monoclinic ZnCsPH4Br4 (P21/c) | a hybrid's calculation of manganese's light (HSE06 ΔSCF on r²SCAN+U's structure, scaled to measurement) | energy of Mn²⁺'s emission: 2.27 eV
orthorhombic TiCd2O4 (Pnma) | r²SCAN | magnetic moment: 0.00 μB/atom
tetragonal ZnThAsN (P4/nmm) | r²SCAN | density: 8.47 g/cm³ | energy above competing phases: -157 meV/atom | cohesive energy: 5.07 eV/atom
trigonal Ta2Ni2Mg2O9 (P-3c1), (10-11) face | r²SCAN | surface energy: 1.31 J/m2
cubic ZnCa3O (Pm-3m) | GGA-PBEsol | formation energy: -1.25 eV/atom
tetragonal NiMn4Sb4 (I4/m) | r²SCAN | magnetic moment: 0.00 μB/atom
BaPtAu2Ga4 (P4/mmm), (001) surface | GGA-PBEsol | work function: 1.88 eV
MgIn4Te4 (R-3m) | r²SCAN+rVV10 | formation energy: -0.47 eV/atom
Rb4La4Ta6ReSbO28 (P1) | r²SCANh | formation energy: -2.96 eV/atom
monoclinic Al2HgSiO6 (C2) | DD-RSH-CAM with spin-orbit coupling | computed band gap: 5.07 eV
AcGaO3 (R-3c) | HSE | computed band gap: 4.91 eV
TiSi2N4 (P-3m1) | r²SCAN+rVV10 | density: 3.73 g/cm³ | energy above competing phases: 99 meV/atom | cohesive energy: 6.20 eV/atom
tetragonal ordered CuIn0.5Al0.5Te2 (I-4) | r²SCAN+rVV10 | shear modulus: 24 GPa | Young's modulus: 63 GPa
cubic Sn3Ga10Mg3P16 (P-43n) | the study of doping limits (r²SCAN, against HSE06's band edges) | p-type doping limit above the valence-band top: 0.80 eV | n-type doping limit below the conduction-band bottom: 0.76 eV | lower doping limit: 0.76 eV
trigonal V12IrTm5K12Rb6O48 (P-31m) | r²SCAN | formation energy: -2.73 eV/atom
Ni8AuSn4Te8 (P63/mmc) | r²SCAN | magnetic moment: 0.00 μB/atom
monoclinic Al2Lu4O9 (P21/c) | a search for hops corrected in HSE06 (with a learned potential, which alone relaxed some or all structures) | migration barrier for interstitial Cu along the easiest path, by HSE06: 0.3 eV
Ni2GaO4 (Fd-3m) | r²SCAN | bulk modulus: 215 GPa
Na7O3(OH) (P4/nmm) | r²SCAN+rVV10 | computed band gap: 2.57 eV
monoclinic MgBe2P2O8 (C2/c) | PBE0 | magnetic moment: 0.00 μB/atom
rhombohedral MoLiN2 (R3m), V_{N}⁰ | r²SCAN | change of the net moment by a vacancy: -6.23 μB
orthorhombic AlAcN2 (Pmmn) | r²SCAN | shear modulus: 71 GPa | Young's modulus: 185 GPa
rhombohedral CsNi2SiO7As (R-3) | r²SCAN+U+rVV10 | formation energy: -1.87 eV/atom
monoclinic Ti2Cs2O5 (C2/m), (001) face | r²SCAN+U+rVV10 | surface energy: 0.37 J/m2